Computed values

Within DFT-r2SCAN, Hf2O (Pnnm, No. 58) is found to have a volume per atom of 15 Å³ per atom.

Cr3Rh7(201) (C2/m, No. 12) was studied in DFT-r2SCAN, where its E_surf equals 2.5 J/m^2.

Mg2In7(2-1-11) (P-31m, No. 162) was studied in DFT-r2SCAN, where its WF equals 3.8 eV.

Within r2SCAN+rVV10, SnTeS(100) (P21/c, No. 14) is found to have an E_surf of 0.1 J/m^2.

Within DFT-r2SCAN, Cd4Al6O12Te (I-43m) is found to have a formation energy from the elements of -2.5 eV atom⁻¹.

Ba4Lu6O13 (Iba2, No. 45) was studied in r2SCAN, of the electrons alone, at long wavelengths, where its Δn equals 0.027 and its refractive index (RI) equals 1.973.

Mo9Se11(11-20) (P63/m, No. 176) was studied in DFT-r2SCAN, where its E_surf equals 0.3 J/m^2.

Rb2Li2SiO4 (P-1, No. 2) was studied in DFT-r2SCAN, where its aa component of the lattice thermal conductivity tensor at 300 K (BTE with r2SCAN force constants) equals 1.47 W m-1 K-1, its b-axis lattice thermal conductivity at 300 K from the Boltzmann transport equation with r2SCAN equals 1.43 W m-1 K-1, its lattice thermal conductivity along the c axis at 300 K (BTE, r2SCAN) equals 1.08 W m-1 K-1, its phonon mean free path at which the normalized cumulative κL reaches 0.5 (BTE with r2SCAN, T = 300 K) equals 12.0 nm, its direction-averaged phonon thermal conductivity of the isotopically pure crystal at 300 K from the Boltzmann transport equation with r2SCAN equals 1.33 W m-1 K-1 and its four-phonon contribution to the total scattering rate of heat-carrying phonons at 300 K (BTE, r2SCAN) equals 15.7 %.

CdSb2O6 (P-31m, No. 162) was studied in BSE on r2SCAN, where its O K-edge linear dichroism equals 1.63 Mb and its Bethe-Salpeter exciton binding energy Eb of the first O 1s absorption peak equals -0.8 eV.

Within r2SCANh, SiTeS (C2/m) is found to have a formation energy from the elements of -0.4 eV atom⁻¹.

CuAs2O6 (C2/m, No. 12) was studied in Boltzmann equation in the hybrid HSE06 (remark: without scattering by spins), where its ratio of κL along the most conductive direction to that along the least conductive at 300 K (Boltzmann transport, HSE06) equals 2.43, its lowest directional lattice thermal conductivity at 300 K from the Boltzmann transport equation with HSE06 equals 8.95 W m-1 K-1 and its orientation-averaged phonon thermal conductivity at 300 K calculated with the HSE06 hybrid functional equals 16.75 W m-1 K-1.

LiMnTiO4(010) (C2/c, No. 15) was studied in DFT-r2SCAN, where its E_surf equals 0.9 J/m^2.

Within DFT-PBEsol, Ba2Rh2Sn (Immm, No. 71) is found to have a ρph(300 K) along the most conductive axis of 64.28 uOhm cm, a ratio of the largest to the smallest principal resistivity of 3.80, an electron-phonon resistivity at 77 K in the Ziman approximation of 22.00 uOhm cm, a relative temperature coefficient of the electron-phonon resistivity, d(ln ρ)/dT, at 300 K of 0.340 % per K, an electron mean free time in the Drude model at 300 K of 4.0 fs and a PBEsol plasma energy of 3.51 eV.

CeGeO4 (I41/amd, No. 141) was studied in DFT-HSE06, where its theoretical Eg^dir equals 3.33 eV.

brownmillerite Ba2In2O5 was studied in QSGW with the vertex, where its vertex-corrected QSGW band gap equals 3.66 eV and its minimum direct band gap from QSGW with vertex corrections equals 3.66 eV. Measurements on it find an optical gap of 2.94 eV (at an unstated temperature, by diffuse reflectance spectroscopy, on a polycrystal).

Within Boltzmann transport at a constant relaxation time (r2SCAN's bands fitted to HSE06's, with spin-orbit coupling), BiS2 (C2/m, No. 12) (temperature: 600, bands: hse06, doping: 19) is found to have an n-type Seebeck coefficient S (10¹⁹ cm⁻³, 600 K, CRTA) of -360 μV K⁻¹, a m*_cond (10¹⁹ electrons/cm³, 600 K) of 0.57 mₑ, a Nv*K* for 10¹⁹ electrons/cm³ at T = 600 K of 1.7, a power factor S²σ at optimal electron doping at 600 K for a relaxation time of 10 fs of 20.9 μW/(cm K²), a maximum n-type power factor along the best axis at 600 K (τ = 10 fs) of 35.3 μW/(cm K²) and an n-type power factor anisotropy at 600 K (best-axis peak over worst-axis value at the same doping) of 5.2.

Cu2Ga2SeS3 (C2, No. 5) was studied in DFT-HSE06, where its theoretical Eg^dir equals 1.94 eV, its bandgap calculated with spin–orbit coupling (SOC) equals 1.93 eV, its mass density equals 4.65 g/cm^3 and its energy above the convex hull of competing phases equals 5 meV/atom. As measured, CuGaS1.5Se0.5 (alloy, I-42d) has an optical gap of 2.14 eV (temperature not clearly stated, probably 77 K, absorption) and a band gap of 2.29 eV (experimental value quoted from Samanta).

The (411) surface of Nb5Ge3 (I4/mcm) was studied in DFT-r2SCAN, where its WF equals 4.0 eV.

Within DFT-r2SCAN, Ti3TaC4 (Pm-3m) is found to have an elastic shear modulus of 217 GPa and a Young's modulus of elasticity of 520 GPa.

Within DFT-r2SCAN, the (112) surface of SmNi2As2 (P4/nmm) (no spin) is found to have an E_surf of 1.0 J/m^2.

B2 AuCd was studied in r2SCAN, harmonic, where its highest Γ-point phonon frequency without LO-TO splitting (r2SCAN) equals 113 1/cm, its r²SCAN minimum phonon frequency (negative if imaginary, otherwise set to 0) equals -23 1/cm, its r2SCAN-calculated lowest optical vibrational frequency at Γ (minus sign for imaginary modes) equals 113 1/cm, its highest phonon frequency calculated with r2SCAN equals 143 1/cm and its lowest r2SCAN vibrational frequency among modes that double the unit cell (negative for an imaginary mode) equals -23 1/cm.

Sr2Ga3Sn (Fmmm, No. 69) was studied in DFT-r2SCAN, where its magnetic moment equals 0.0 μB/atom.

Within DFT-r2SCAN, Ca3Lu4O9(10-17) (R3, No. 146) (remark: may be polar) is found to have an E_surf of 1.3 J/m^2.

Li5MoO5 (C2/m) was studied in r2SCAN+DMFT at 600 K with no U on the anions, paramagnetic, from the conductivity under 0.5 eV, where its DMFT plasma frequency from the optical conductivity below 0.5 eV equals 2.07 eV.

SrCuGe (P-6m2, No. 187) was studied in DFT-r2SCAN, where its incompressibility equals 58 GPa.

Within derived from AMSET without the carriers' screening of phonons (r2SCAN's bands fitted to HSE06's, with spin-orbit coupling), and from the phonons' Boltzmann equation (r2SCAN+rVV10), MgZn2S3 (Cmc21) is found to have a ZT_max (p-type, T = 600 K, κph scaled from 300 K) of 0.078.

Within r2SCAN, from the optical spectrum, Ta2N (P-31m, No. 162) is found to have a conduction-electron plasma energy of 4.02 eV.

Ti2SnO6 (P-31m, No. 162) (gap: G0W0, wavelength: 800, thickness: 500) was studied in r2SCAN+rVV10 with independent particles and G0W0's gap, at long wavelengths, where its independent-particle refractive index in the long-wavelength limit equals 2.25 and its zero-frequency birefringence at the independent-particle level equals 0.139.

BaZnF4 (Cmc21) was studied in r2SCAN+rVV10, where its theoretical E_gap equals 5.4 eV.

NaBeAs (P63/mmc, No. 194) was studied in DFT-HSE06, where its volume per atom equals 19 Å³ per atom. In experiments on NaBeAs (P63/mmc), the volume is 18.85 Å³/atom (diffraction).

Mg4TiN4 (P-1, No. 2) was studied in DFT-r2SCAN, where its incompressibility equals 132 GPa.

Ba2SiSe4 (P21/m, No. 11) was studied in DFT-r2SCAN, where its formation energy from the elements equals -1.7 eV atom⁻¹.